Simulation summary

According to SevenNet-l3i5 (machine-learned potential), TiMo3N4 in P2/m has a volume per atom of 10.1 Å³/atom.
At the GFN1-xTB (tight binding) level, Mo2Se7TeW2 in Pm, No. 6 (+1% equibiaxial strain in (001)) shows a volume per atom of 19.7 Å³/atom.
In experiments on Bi2O3 (P-421c), the volume is 16.91 Å³/atom (diffraction). At the revTPSS level, Bi2O3 in P-3m1 shows a volume per atom of 15.4 Å³/atom.
According to PBE+U, Gd3Mn2C6 in P63/m has a volume per atom of 13.2 Å³/atom.
At the DFT (PBE) level, Ag2PSe in R-3m, No. 166 shows a volume per atom of 19.5 Å³/atom.
At the r2SCAN meta-GGA level, GeHfO8SiW in P-1, No. 2 shows a volume per atom of 10.2 Å³/atom.
According to DFT-LDA, TiSi2O6 in C222 has a volume per atom of 15.5 Å³/atom.
At the MACE-MPA-0 (machine-learned potential) level, CdO6Zn5 in P3m1, No. 156 (-0.5% equibiaxial strain in (0001)) shows a volume per atom of 13.0 Å³/atom.
According to PBEsol+D3(BJ), magnesium silicon nitride in P3m1, No. 156 has a volume per atom of 10.8 Å³/atom.
At the DFT (PBEsol) level, magnesium tin nitride in P3m1, No. 156 shows a volume per atom of 14.0 Å³/atom.
At the AM05 level, Mg3O8Sn2Zn in R-3m, No. 166 shows a volume per atom of 11.6 Å³/atom.
In experiments on SrSe (Fm-3m), the volume is 30.23 Å³/atom (diffraction). According to r²SCAN+D3(BJ), rock-salt SrSe in Fm-3m has a volume per atom of 30.4 Å³/atom.